Simulation summary

GGA-PBEsol predicts that titanium monosilicide (Cmmm) has a volume of 14 Å³/atom.
WC predicts that LiAgTaNbO6 (R3) has a volume of 11 Å³/atom.
revTPSS gives ordered Zr0.5Ti0.5GeSi (F222) a volume of 16 Å³/atom.
SevenNet-l3i5 (machine-learned potential) gives MnGaGe (P4/nmm) a volume of 15 Å³/atom.
GGA-PBEsol gives BaSrRhO4 (I4mm) a volume of 14 Å³/atom.
r²SCAN predicts that InGaPAs (Pm) has a volume of 24 Å³/atom.
MACE-MPA-0 (machine-learned potential) gives TaNb2Ge6 (C222) a volume of 16 Å³/atom.
PBE+D3(BJ) predicts that 1T-SnSe2 (P-3m1) has a volume of 25 Å³/atom. In experiments on SnSe2 (P-3m1), the volume is 25.73 Å³/atom (diffraction).
PET-MAD-S 1.6 (machine-learned potential) gives Si2CGe (Cm) a volume of 15 Å³/atom.
vdW-DF-C09 predicts that CaTiN2 (I-42d) has a volume of 14 Å³/atom. In the lab, CaTiN2 (Pmmn) shows a volume of 13.41 Å³/atom (293 K, diffraction).
CHGNet 0.3.0 (machine-learned potential) predicts that La2NiSnO6 (P21/c) has a volume of 13 Å³/atom.
SevenNet-0 (machine-learned potential) predicts that RuNi (C2/m) has a volume of 12 Å³/atom.
Stillinger-Weber (force field) predicts that ordered CdSe0.5S0.5 (P-4m2) has a volume of 26 Å³/atom.
AM05 predicts that La3YN4 (Pm-3m) has a volume of 17 Å³/atom.
GGA-PBEsol gives Ba2FeNiF8 (Cm) a volume of 15 Å³/atom.
MACE-MPA-0 (machine-learned potential) predicts that beta-copper gallium oxide has a volume of 12 Å³/atom. Experiment gives CuGaO2 (Pna21) a volume of 11.90 Å³/atom (293 K, diffraction).
PET-OMat-S (machine-learned potential) predicts that Mn3Ga (P-6m2) has a volume of 12 Å³/atom.
SevenNet-0+D3(BJ) (machine-learned potential) predicts that HfSnCl8 (P2) has a volume of 27 Å³/atom.
AM05 predicts that RbBF4 (Cmcm) has a volume of 18 Å³/atom. In experiments on RbBF4 (Pnma), the volume is 15.61 Å³/atom (diffraction).
GGA-PBEsol gives indium(III) phosphide a volume of 25 Å³/atom. When it is measured, the volume is 25.27 Å³/atom (diffraction).
MACE-MPA-0 (machine-learned potential) predicts that Ni2CuSn (Cmcm) has a volume of 13 Å³/atom. As measured, Ni2CuSn (Fm-3m) has a volume of 13.05 Å³/atom (diffraction).
DFT-LDA predicts that Na4SeSO8 (F222) has a volume of 13 Å³/atom.
DFT-LDA gives SnPb3S4 (Pm-3m) a volume of 24 Å³/atom.
r²SCAN gives ordered Cs0.5Rb0.5AsO2 (Pmc21) a volume of 21 Å³/atom.
MACE-MPA-0 (machine-learned potential) predicts that Cs2NaCoF6 (R-3m) has a volume of 19 Å³/atom.
rev-vdW-DF2 predicts that ordered Sn0.5Ge0.5Se (P21/m) has a volume of 26 Å³/atom.
PW91 gives V3Ga (Cmmm) a volume of 14 Å³/atom.
GGA-PBE gives Cs2Ni3Se4 (Fmmm) a volume of 29 Å³/atom.
GGA-PBEsol predicts that beta-digallium triselenide (Cc) has a volume of 24 Å³/atom. In experiments on it, the volume is 24.56 Å³/atom (diffraction).
MACE-MPA-0 (machine-learned potential) predicts that aluminum tetraoxycarbide (Cmc21) has a volume of 13 Å³/atom. In experiments on Al4CO4 (Cmc21), the volume is 12.46 Å³/atom (diffraction).
PET-MAD-S 1.6 (machine-learned potential) predicts that ordered Sn0.5Ge0.5Te (P4/mmm) has a volume of 30 Å³/atom.
PBEsol+D3(BJ) predicts that Nowotny–Juza lithium zinc phosphide has a volume of 15 Å³/atom. As measured, it has a volume of 16.08 Å³/atom (diffraction).